Crystal  Space group  Theory  Volume [Å³/atom]  experiment
antiperovskite InTi3C  Pm-3m  r2SCAN  15  -
Mg6ScCaB4  P3m1  r2SCAN  17  -
ZnCdS2  I-42d  r2SCAN  22  -
CrLiS2  P-3m1  r2SCAN+rVV10  15  volume 15.57 Å³/atom (diffraction)
Bi2BrCl7  P1  r2SCAN+rVV10  29  -
Mo5Zn2Mg2N9  P3m1  r2SCAN  10  -
RuTcTiSb  F-43m  r2SCAN+rVV10  16  -
TaO4Cl  P2  r2SCAN+rVV10  15  -
NbTiB4  Immm  r2SCAN  9  -
SrPd2Sb2  P4/nmm  r2SCAN  23  -
Li8SrPt  Fm-3m  r2SCAN  24  -
HgH2PO4  P-1  HSE06+D3  13  -